In2S3, sheet / PET-OMat-S (machine-learned potential) (remark: without LO-TO splitting) / highest-frequency Γ mode without LO–TO splitting 284 cm^-1
IrPt (R-3m, #166) / DFT-PBEsol (remark: without LO-TO splitting) / highest-frequency Γ mode without LO–TO splitting 205 cm^-1
BiPb2TaO6 (Amm2, #38) / SevenNet-l3i5 (machine-learned potential) (remark: without LO-TO splitting) / highest-frequency Γ mode without LO–TO splitting 786 cm^-1
K2PtC2 (P-3m1, #164), under biaxial strain of +4.5% in the (11-20) plane, other dimensions fixed / DFT-PBEsol (remark: without LO-TO splitting) / highest-frequency Γ mode without LO–TO splitting 1682 cm^-1; vs experiment: unstrained K2PtC2 (P-3m1): highest zone-centre phonon 1840 cm⁻¹ (powder, Raman)
2H-GaAs / GFN1-xTB (tight binding) (remark: without LO-TO splitting) / highest-frequency Γ mode without LO–TO splitting 216 cm^-1; vs experiment: GaAs (P63mc): highest zone-centre phonon 267 cm⁻¹ (nanostructure, Raman scattering at room temperature)
YAl4BN6 (P3m1, #156) / SevenNet-0 (machine-learned potential) (remark: without LO-TO splitting) / highest-frequency Γ mode without LO–TO splitting 1153 cm^-1
YRh2Si2 (I4/mmm, #139) / DFT (r2SCAN) (remark: without LO-TO splitting) / highest-frequency Γ mode without LO–TO splitting 443 cm^-1
Ta3Si (Pm-3n, #223), lattice fixed to that of V3Si / PET-OMat-S (machine-learned potential) (remark: without LO-TO splitting) / highest-frequency Γ mode without LO–TO splitting 418 cm^-1
NaLiClBr (R3m), -0.75% uniaxial strain along [0001] / DFT-PBE (remark: without LO-TO splitting) / highest-frequency Γ mode without LO–TO splitting 289 cm^-1
Al3As2Sb (P3m1, #156) / PET-MAD-S 1.6 (machine-learned potential) (remark: without LO-TO splitting) / highest-frequency Γ mode without LO–TO splitting 368 cm^-1
Zr2Sn3O10 (Cmmm) / MACE-MPA-0 (machine-learned potential) (remark: without LO-TO splitting) / highest-frequency Γ mode without LO–TO splitting 715 cm^-1
Mg2PCl (R3m, #160), under biaxial strain of +2.4% in the (0001) plane, other dimensions fixed / MACE-MPA-0 (machine-learned potential) (remark: without LO-TO splitting) / highest-frequency Γ mode without LO–TO splitting 362 cm^-1
Mg2CdZnO4 (P4/mmm, #123) / DFT-PBEsol (remark: without LO-TO splitting) / highest-frequency Γ mode without LO–TO splitting 549 cm^-1
BaSe3 (P-421m), +2.25% biaxial strain in the (001) plane / WC (remark: without LO-TO splitting) / highest-frequency Γ mode without LO–TO splitting 237 cm^-1
rutile SnO2 (P4_2/mnm, #136), [001] axis strained uniaxially by +3% / DFT (LDA) (remark: without LO-TO splitting) / highest-frequency Γ mode without LO–TO splitting 740 cm^-1; vs experiment: unstrained SnO2 (rutile, P42/mnm): highest zone-centre phonon 782 cm⁻¹ (single crystal, B2g)
PtCu2 (P-3m1, #164), under biaxial strain of +1.5% in the (0001) plane, other dimensions fixed / EAM (force field) (remark: without LO-TO splitting) / highest-frequency Γ mode without LO–TO splitting 233 cm^-1
Sn2HfTiO6 (I4mm, #107) / SevenNet-0 (machine-learned potential) (remark: without LO-TO splitting) / highest-frequency Γ mode without LO–TO splitting 800 cm^-1
cubic LuH2, (111)-plane biaxial strain: +1% / CHGNet 0.3.0 (machine-learned potential) (remark: without LO-TO splitting) / highest-frequency Γ mode without LO–TO splitting 793 cm^-1; vs experiment: unstrained LuH2 (Fm-3m): highest zone-centre phonon 1200 cm⁻¹ (powder, Raman spectroscopy)
Al2NP (P3m1) / RPBE (remark: without LO-TO splitting) / highest-frequency Γ mode without LO–TO splitting 620 cm^-1
HfSiSe (P4/nmm, #129) / DFT-PBEsol (remark: without LO-TO splitting) / highest-frequency Γ mode without LO–TO splitting 336 cm^-1
Hg2ZnS3 (P3m1, #156) / MACE-MPA-0 (machine-learned potential) (remark: without LO-TO splitting) / highest-frequency Γ mode without LO–TO splitting 293 cm^-1
ZrTiTe4, sheet, in-plane εxx = εyy = +2.4% / PET-OMat-S (machine-learned potential) (remark: without LO-TO splitting) / highest-frequency Γ mode without LO–TO splitting 228 cm^-1
AgCuPdSb (F-43m, #216), lattice fixed to that of AgCuPdAl / DFT-PBEsol (remark: without LO-TO splitting) / highest-frequency Γ mode without LO–TO splitting 211 cm^-1
4H-SiC (P6_3mc, #186), (0001)-plane biaxial strain: +2.25% / DFT (LDA) (remark: without LO-TO splitting) / highest-frequency Γ mode without LO–TO splitting 898 cm^-1; vs experiment: unstrained SiC (3C (zinc blende), F-43m): highest zone-centre phonon 797.5 cm⁻¹ (292 K, FTIR reflectance)